Q: What does hybrid DFT (HSE06) give for Ti2GeN in R-3m (remark: without LO-TO splitting)?
A: The ω_max(Γ) is 623 cm^-1.

Task: estimate the MACE-MPA-0+D3(BJ) (machine-learned potential) result for C10Br8N2 in P21/c, No. 14 (at p = 3 GPa) (remark: without LO-TO splitting).
Answer: ω_max(Γ) 2042 cm^-1

Task: estimate the MACE-MPA-0 (machine-learned potential) result for HfNb2Cr2N5 in Imm2, No. 44 (remark: without LO-TO splitting).
Answer: ω_max(Γ) 540 cm^-1

Q: What does GFN1-xTB (tight binding) give for Pb3HgSe4 in P1, No. 1 (remark: doubtful; without LO-TO splitting)?
A: The ω_max(Γ) is 191 cm^-1.

Q: What does DFT-PBEsol give for Ir4AgCu in Amm2, No. 38 (remark: without LO-TO splitting)?
A: The ω_max(Γ) is 218 cm^-1.

Task: estimate the DFT-PBEsol result for MoAu5 in P-62m, No. 189 (remark: without LO-TO splitting).
Answer: ω_max(Γ) 173 cm^-1

Q: What does rVV10 give for C10H8I2N2Pt in C2/c, No. 15 (at p = 4 GPa) (remark: without LO-TO splitting)?
A: The ω_max(Γ) is 3137 cm^-1.

Task: estimate the optB88-vdW result for TlCuSe in P4/nmm, No. 129 (remark: doubtful: it relaxed to a cell whose proportions differ from the given one's by over 8%; without LO-TO splitting).
Answer: ω_max(Γ) 148 cm^-1

Q: What does PET-MAD-S 1.6 (machine-learned potential) give for CuInSn in F-43m, No. 216 (remark: without LO-TO splitting)?
A: The ω_max(Γ) is 141 cm^-1.

Q: What does PET-OMat-S (machine-learned potential) give for Ta5V2 in R-3m (remark: without LO-TO splitting)?
A: The ω_max(Γ) is 197 cm^-1.

Task: estimate the SevenNet-l3i5+D3(BJ) (machine-learned potential) result for KLaZr2O6 in C2/m, No. 12 (remark: without LO-TO splitting).
Answer: ω_max(Γ) 753 cm^-1

Q: What does DFT (r2SCAN) give for HoFe3Zn2 in P6/mmm (remark: without LO-TO splitting)?
A: The ω_max(Γ) is 286 cm^-1.

Q: What does rev-vdW-DF2 give for CaAl2SnO6 in P-3m1, No. 164 (remark: without LO-TO splitting)?
A: The ω_max(Γ) is 921 cm^-1.

Q: What does PET-OMat-S (machine-learned potential) give for CaPt4In2Sn in R-3m, No. 166 (remark: doubtful: it relaxed to a cell whose proportions differ from the given one's by over 8%; without LO-TO splitting)?
A: The ω_max(Γ) is 196 cm^-1.

Task: estimate the PET-OMAD-S+D3(BJ) (machine-learned potential) result for Cd4SSe2Te in P-4m2 (remark: without LO-TO splitting).
Answer: ω_max(Γ) 266 cm^-1

Task: estimate the PET-OMAD-S (machine-learned potential) result for CdMg4S3Te2 in Imm2, No. 44 (remark: without LO-TO splitting).
Answer: ω_max(Γ) 337 cm^-1

Q: What does MACE-MPA-0 (machine-learned potential) give for BaZrIrAl in F-43m, No. 216 (remark: without LO-TO splitting)?
A: The ω_max(Γ) is 231 cm^-1.

Task: estimate the MACE-MPA-0 (machine-learned potential) result for ZrFeRhTl in F-43m, No. 216 (remark: without LO-TO splitting).
Answer: ω_max(Γ) 165 cm^-1

Task: estimate the MACE-MPA-0 (machine-learned potential) result for Ca2Ni3CuGaSi in P3m1, No. 156 (remark: without LO-TO splitting).
Answer: ω_max(Γ) 320 cm^-1

Task: estimate the PET-OMAD-S+D3(BJ) (machine-learned potential) result for C2H6IP in Pbca (remark: without LO-TO splitting).
Answer: ω_max(Γ) 3039 cm^-1

Task: estimate the DFT-PBEsol result for VRh8 in I4/mmm, No. 139 (remark: without LO-TO splitting).
Answer: ω_max(Γ) 250 cm^-1

Q: What does DFT-PBEsol give for CaLu2O4 in Fd-3m, No. 227 (remark: without LO-TO splitting)?
A: The ω_max(Γ) is 578 cm^-1.

Q: What does DFT-PBEsol give for lithium azide (LiN3) in R-3m, No. 166 (remark: without LO-TO splitting)?
A: The ω_max(Γ) is 2277 cm^-1.
Measurements on LiN3 (C2/m) find a highest zone-centre phonon of 2092 cm⁻¹ (infrared-active asymmetric azide stretch).

Task: estimate the DFT-PBEsol result for Mg2SnSiN4 in I-4, No. 82 ((001) biaxial strain, ε_∥ = -4.5%, ε_⊥ = 0) (remark: without LO-TO splitting).
Answer: ω_max(Γ) 843 cm^-1